formula, space group, system, functional, remark, result, experiment
half-Heusler MnAuSb, -, "Ti_Mn defect, 1 out of 8", PET-OMat-S (machine-learned potential), not the ground state, ΔE_sub -0.2 eV, -
RhPt, P4/mmm, "(101) surface, 15.8 Å film", DFT-PBE, -, D(E) averaged from about 0.2 eV below to about 0.2 eV above EF 1.915 states/eV per atom, -
gallium selenide (GaSe), -, 2D form, DFT-r2SCAN, -, electron affinity 3.8 eV, -
SeS2, No. 5, "Se_i^{×} defect, 24-atom supercell", PBE+D3(BJ), -, calculated E_gap (HOMO-LUMO) 1.232 eV, -
tin copper sulfide (SnCuS2), No. 99, -, rev-vdW-DF2, "doubtful: the k-mesh, or the interpolation on it, may be too coarse", D(E) averaged from about 0.2 eV below to about 0.2 eV above EF 0.385 states/eV per atom, -
MoGeSi, Cmmm, "(010) surface, 4.0 Å film", MACE-MPA-0 (machine-learned potential), -, surface energy 1.6 J/m2, -
Zr2SeTe3, P3m1, "neutral Cu interstitial, 24-atom cell", DFT (LDA), -, D(E) averaged from about 0.4 eV below to about 0.4 eV above EF 0.347 states/eV per atom, -
hexagonal Pd2Ge, -, -, DFT-PBEsol, -, ΔEf -0.6 eV per atom, -
MoN, P63/mmc, -, LDA (VWN), -, D(E) averaged from about 0.4 eV below to about 0.4 eV above EF 0.421 states/eV per atom, -
W-Mo compound W2Mo, No. 164, "Mo_W^{×} defect, Mo-rich environment, 27 atoms per supercell", DFT-r2SCAN, doubtful: it includes the strain energy of another functional's geometry, energy of formation 0.0 eV, -
zirconium titanium selenide (Zr3TiSe8), No. 25, "2D form, 1-layer slab", DFT-r2SCAN, -, calculated smallest valence-to-conduction band gap at the same k-point 0.881 eV, -
wurtzite ZnS, -, -, PET-OMat-S+D3(BJ) (machine-learned potential), -, cell volume per atom 19 Å³/atom, volume = 19.81 Å³/atom (diffraction)
Ca2Cd2SbAsI2, Fmm2, -, DFT-PBE, -, average bond length from Sb to its 4 closest atoms 2.918 Å, -
TiSiC2, No. 186, "Zr_Ti defect, 1 out of 8", DFT-PBE, doubtful: it includes the strain energy of another functional's geometry, ΔE_sub 0.5 eV, -
Mo3ReS5TeSe2, Pm, -, DFT-r2SCAN, -, calculated VBM–CBM gap 0.0 eV, -
C15 CaAl2, -, "Zr_Ca defect, x_Zr = 12.5%", DFT-r2SCAN, -, a 7.904 Å; average distance from the dopant site to its 16 nearest neighbors 3.261 Å; relative variation of the volume per atom -2.829 %, -
TlPb, R-3m, "(11-20) surface, 5.1 Å film", DFT (LDA), -, E_vac − EF 4.2 eV, -
RbNaHI, No. 99, "(110)-oriented surface, t_film = 12.3 Å", PBE+D3(BJ), -, electron affinity 1.6 eV, -
InGaNAs, No. 156, "(11-20)-oriented surface, t_film = 7.5 Å", RPBE+D3, doubtful: it includes the strain energy of another functional's geometry, surface energy 0.6 J/m2, -
hafnium zirconium oxide (HfZr3O8), No. 38, "V_O^{×} defect (site 3 of 6), 24-atom supercell", HSE06@PBE, -, calculated maximum bandgap in the neighbourhood of the Fermi energy 3.689 eV; calculated E_gap (HOMO-LUMO) 2.022 eV, -
magnesium titanium oxide (MgTiO3), No. 12, "(001)-oriented surface, t_film = 12.7 Å", DFT-PBEsol, -, calculated smallest valence-to-conduction band gap at the same k-point 2.958 eV, bulk MgTiO3 (R-3): band gap = 3.7 eV (298 K)
GeSb2Se4, No. 166, "(11-20)-oriented surface, t_film = 7.6 Å", DFT-r2SCAN, doubtful: it includes the strain energy of another functional's geometry, surface energy -0.4 J/m2, -
hexagonal InGaO3, No. 194, "(10-10)-oriented surface, t_film = 5.8 Å", DFT-PBEsol, -, E_vac − E_VBM 6.4 eV, -
cesium silver fluoride (CsAgF3), No. 140, "(100)-oriented surface, t_film = 6.3 Å", DFT-PBEsol, -, E_vac − EF 6.2 eV, -